At the MACE-MPA-0 (machine-learned potential) level, PtAg3 (space group I4/mmm) shows a shear modulus (VRH average) of 37.00 GPa, an E_VRH of 99.88 GPa, a C11 of 140.6 GPa, a C12 of 91.20 GPa, a C13 of 98.35 GPa and a C33 of 140.6 GPa. According to GGA-PBEsol, Ba2SO (space group P-4m2) has a shear modulus (VRH average) of 3.72 GPa, an E_VRH of 10.81 GPa, a mixing energy relative to BaO and BaS in the F-43m structure of 44.87 meV per atom, a Poisson's ratio (Voigt–Reuss–Hill average) of 0.452 and a θD from the mean sound velocity of 101.0 K. According to r²SCAN, Ga4Si2SeS (space group I-4) has a shear modulus (VRH average) of 39.49 GPa, an E_VRH of 98.87 GPa, a mixing energy relative to Ga2SiS and Ga2SiSe in the I-42d structure of 3.107 meV per atom, a Poisson's ratio (Voigt–Reuss–Hill average) of 0.252, a longitudinal acoustic velocity (polycrystalline average) of 5.352 km s⁻¹ and a transverse elastic wave velocity in the polycrystal of 3.083 km s⁻¹. According to r²SCAN, KSrBi (space group P4/nmm) has a shear modulus (VRH average) of 6.37 GPa, an E_VRH of 16.74 GPa, a C11 of 29.21 GPa, a C12 of 2.24 GPa, a C13 of 11.98 GPa and a C33 of 26.46 GPa. According to PET-OMat-S (machine-learned potential), Ag5CuAu (space group P2/m) has a shear modulus (VRH average) of 23.39 GPa, an E_VRH of 64.95 GPa, an ω_max(Γ) of the simulation cell of 176.4 cm-1, a mixing energy relative to Ag5Cu2 and Ag5Au2 in the R-3m structure of -20.83 meV per atom, a Poisson's ratio (Voigt–Reuss–Hill average) of 0.389 and a longitudinal acoustic velocity (polycrystalline average) of 3.390 km s⁻¹. At the r²SCAN level, LaFePtB2 (space group F222) shows a shear modulus (VRH average) of 82.88 GPa, an E_VRH of 206.8 GPa, a Poisson's ratio (Voigt–Reuss–Hill average) of 0.248, a longitudinal acoustic velocity (polycrystalline average) of 5.157 km s⁻¹, a transverse elastic wave velocity in the polycrystal of 2.987 km s⁻¹ and a θD from the mean sound velocity of 402.8 K. According to MACE-MPA-0 (machine-learned potential), rutile TiO2 (space group P4_2/mnm) has a shear modulus (VRH average) of 103.6 GPa, an E_VRH of 264.8 GPa, a C11 of 248.1 GPa, a C12 of 166.8 GPa, a C13 of 139.0 GPa and a C33 of 436.9 GPa. Experimentally, it has a shear modulus of 115 GPa (rutile), a Young's modulus of 283 GPa (rutile, ceramic), a C11 of 273 GPa (rutile, single crystal, 293 K), a C12 of 176.6 GPa (rutile), a C13 of 146 GPa and a C33 of 484 GPa (rutile, single crystal, 298 K, adiabatic). According to SevenNet-l3i5 (machine-learned potential), Cs2ZnCl4F (space group P4/mmm) has a shear modulus (VRH average) of 7.41 GPa, an E_VRH of 18.99 GPa, a C11 of 19.30 GPa, a C12 of 8.03 GPa, a C13 of 12.88 GPa and a C33 of 30.67 GPa. At the r²SCAN level, MgAlFe2Ni4C2 (space group I4/mmm) (remark: doubtful: a missing or small moment may come from starting with too little spin, or none) shows a shear modulus (VRH average) of 108.7 GPa, an E_VRH of 279.6 GPa and a mixing energy relative to MgFeNi2C and AlFeNi2C in the P4/mmm structure of 44.57 meV per atom. According to PET-MAD-S 1.6 (machine-learned potential), MgPb2Sn3Te6 (space group C2/m) has a shear modulus (VRH average) of 20.71 GPa, an E_VRH of 52.44 GPa and a Poisson's ratio (Voigt–Reuss–Hill average) of 0.266. According to SevenNet-l3i5 (machine-learned potential), Ni2AgSi (space group P4/mmm) has a shear modulus (VRH average) of 42.69 GPa, an E_VRH of 112.1 GPa, a C11 of 195.6 GPa, a C12 of 115.7 GPa, a C13 of 70.21 GPa and a C33 of 94.78 GPa. At the MACE-MPA-0 (machine-learned potential) level, Co4Cu (space group P-6m2) shows a shear modulus (VRH average) of 78.44 GPa, an E_VRH of 205.4 GPa, a C11 of 301.7 GPa, a C12 of 149.8 GPa, a C13 of 93.09 GPa and a C33 of 342.9 GPa. At the GGA-PBEsol level, Ni2Cu3Al3 (space group P-62m) shows a shear modulus (VRH average) of 72.49 GPa, an E_VRH of 187.7 GPa, a C11 of 248.2 GPa, a C12 of 117.5 GPa, a C13 of 102.1 GPa and a C33 of 233.7 GPa. At the PET-OMat-S (machine-learned potential) level, Ta2VW3 (space group P4/mmm) shows a shear modulus (VRH average) of 61.30 GPa, an E_VRH of 169.4 GPa, a C11 of 338.9 GPa, a C12 of 187.7 GPa, a C13 of 187.6 GPa and a C33 of 338.3 GPa. According to GGA-PBEsol, Y2NiAl4Si2 (space group I4/mmm) has a shear modulus (VRH average) of 70.51 GPa, an E_VRH of 171.7 GPa, a C11 of 193.2 GPa, a C12 of 55.86 GPa, a C13 of 47.47 GPa and a C33 of 225.5 GPa. At the GGA-PBEsol level, Cd3Hg4STe6 (space group Cm) shows a shear modulus (VRH average) of 14.15 GPa, an E_VRH of 38.29 GPa and a Poisson's ratio (Voigt–Reuss–Hill average) of 0.353. According to r²SCAN, CsBr2 (space group C2/m) has a shear modulus (VRH average) of 2.95 GPa, an E_VRH of 8.05 GPa, a Poisson's ratio (Voigt–Reuss–Hill average) of 0.366, a longitudinal acoustic velocity (polycrystalline average) of 2.010 km s⁻¹, a transverse elastic wave velocity in the polycrystal of 0.924 km s⁻¹ and a θD from the mean sound velocity of 85.93 K. At the GGA-PBEsol level, Mg3Ru2PtSn3 (space group P-62m) shows a shear modulus (VRH average) of 52.12 GPa, an E_VRH of 136.3 GPa, a C11 of 212.0 GPa, a C12 of 85.88 GPa, a C13 of 81.81 GPa and a C33 of 153.9 GPa. At the EAM (force field) level, Pt4Cu3Al (space group C2/m) (remark: doubtful: it relaxed to a cell whose proportions differ from the given one's by over 8%) shows a shear modulus (VRH average) of 54.76 GPa, an E_VRH of 150.1 GPa, a C11 of 248.9 GPa, a C12 of 173.4 GPa, a C13 of 171.6 GPa and a C33 of 214.9 GPa. According to MACE-MPA-0 (machine-learned potential), Sc3Pd12In (space group P4/mmm) has a shear modulus (VRH average) of 53.26 GPa, an E_VRH of 140.9 GPa, a C11 of 181.3 GPa, a C12 of 108.3 GPa, a C13 of 107.3 GPa and a C33 of 181.9 GPa. At the MEAM (force field) level, Pt2Cu3 (space group P42/m) shows a shear modulus (VRH average) of 48.30 GPa, an E_VRH of 132.6 GPa, a C11 of 222.6 GPa, a C12 of 136.2 GPa, a C13 of 156.4 GPa and a C33 of 226.4 GPa. According to PET-OMAD-S (machine-learned potential), ZrTi2MoGe8 (space group C222) has a shear modulus (VRH average) of 89.30 GPa, an E_VRH of 217.0 GPa, an ω_max(Γ) of the simulation cell of 291.7 cm-1, a mixing energy relative to ZrTiGe4 and TiMoGe4 in the F222 structure of -12.18 meV per atom, a Poisson's ratio (Voigt–Reuss–Hill average) of 0.215 and a longitudinal acoustic velocity (polycrystalline average) of 5.709 km s⁻¹. At the EAM (force field) level, ZrW4Mo5 (space group P4/mmm) shows a shear modulus (VRH average) of 106.8 GPa, an E_VRH of 276.9 GPa, a C11 of 437.1 GPa, a C12 of 176.0 GPa, a C13 of 170.2 GPa and a C33 of 238.0 GPa. At the SevenNet-l3i5 (machine-learned potential) level, Sc5SnTe5 (space group C2/m) shows a shear modulus (VRH average) of 21.13 GPa, an E_VRH of 54.72 GPa, a Poisson's ratio (Voigt–Reuss–Hill average) of 0.295, a longitudinal acoustic velocity (polycrystalline average) of 3.709 km s⁻¹, a transverse elastic wave velocity in the polycrystal of 1.999 km s⁻¹ and a θD from the mean sound velocity of 218.7 K. According to GGA-PBEsol, Cs2AgFeCl6 (space group Fm-3m) (remark: not the ground state) has a shear modulus (VRH average) of 13.37 GPa, an E_VRH of 35.65 GPa, a C11 of 51.38 GPa, a C12 of 27.56 GPa, a C44 of 14.45 GPa and a maximum atom-resolved spin moment of 3.731 μ_B. In the lab, it shows an ordered moment of 3.5 μB (for Fe, 1.5 K, neutron powder diffraction). At the GGA-PBEsol level, HgZnCdSSe2 (space group P1) (remark: doubtful: it relaxed to a cell whose proportions differ from the given one's by over 8%) shows a shear modulus (VRH average) of 19.33 GPa, an E_VRH of 52.25 GPa, a mixing energy relative to HgZn2SSe2 and HgCd2SSe2 in the Cm structure of 0.479 meV per atom, a Poisson's ratio (Voigt–Reuss–Hill average) of 0.352, a longitudinal acoustic velocity (polycrystalline average) of 3.673 km s⁻¹ and a transverse elastic wave velocity in the polycrystal of 1.756 km s⁻¹. According to PET-OMat-S (machine-learned potential), In3Ga3Al4P6Sb4 (space group Cm) has a shear modulus (VRH average) of 30.13 GPa, an E_VRH of 76.70 GPa, an ω_max(Γ) of the simulation cell of 418.7 cm-1, a mixing energy relative to In3Al2P3Sb2 and Ga3Al2P3Sb2 in the R3m structure of 2.662 meV per atom, a Poisson's ratio (Voigt–Reuss–Hill average) of 0.273 and a HV (empirical estimate) of 4.550 GPa. At the PET-OMat-S (machine-learned potential) level, HfMn2P2 (space group I4/mmm) shows a shear modulus (VRH average) of 94.96 GPa, an E_VRH of 244.8 GPa, a C11 of 332.2 GPa, a C12 of 96.55 GPa, a C13 of 141.7 GPa and a C33 of 320.0 GPa. At the GGA-PBEsol level, In3AlO6 (space group P-6m2) shows a shear modulus (VRH average) of 61.92 GPa, an E_VRH of 166.0 GPa, a C11 of 259.5 GPa, a C12 of 164.8 GPa and a C13 of 116.7 GPa. At the PET-OMat-S (machine-learned potential) level, Sc5Al3 (space group I4/mmm) shows a shear modulus (VRH average) of 38.23 GPa, an E_VRH of 95.79 GPa, a C11 of 109.4 GPa, a C12 of 25.09 GPa, a C13 of 57.51 GPa and a C33 of 82.91 GPa. At the MACE-MPA-0 (machine-learned potential) level, CrIr3Ru2 (space group Amm2) shows a shear modulus (VRH average) of 200.0 GPa, an E_VRH of 506.5 GPa, an ω_max(Γ) of the simulation cell of 269.2 cm-1, a mixing energy relative to CrRu5 and CrIr5 in the Amm2 structure of -69.21 meV per atom, a Poisson's ratio (Voigt–Reuss–Hill average) of 0.266 and a longitudinal acoustic velocity (polycrystalline average) of 6.151 km s⁻¹. At the SevenNet-0+D3(BJ) (machine-learned potential) level, SiSbSe3 (space group R-3) shows a shear modulus (VRH average) of 11.97 GPa, an E_VRH of 30.89 GPa, a C11 of 57.56 GPa, a C12 of 23.33 GPa, a C13 of 11.73 GPa and a C33 of 29.39 GPa.